Calculated properties

In experiments on unstrained Cu2 Ge1 S3 (Cc), the band gap is 1.65 eV (powder, 295 K, quantum-efficiency edge). Cu2 Ge1 S3 (space group Imm2, No. 44) (-2.25% uniaxial strain along [010]) was studied in HSE06 (remark: doubtful), where its calculated band gap equals 0.73 eV.
Au1 La1 Se2 (space group C2/m, No. 12) (-3% biaxial strain in the (001) plane, other dimensions held) was studied in M05-2X, where its calculated band gap equals 4.21 eV.
Ag1 K1 O4 S1 (space group I-4, No. 82) was studied in r²SCAN, where its calculated band gap equals 3.21 eV.
Within HSE06, Ca1 O6 Pt1 W1 (space group P312, No. 149) is found to have a calculated band gap of 3.56 eV.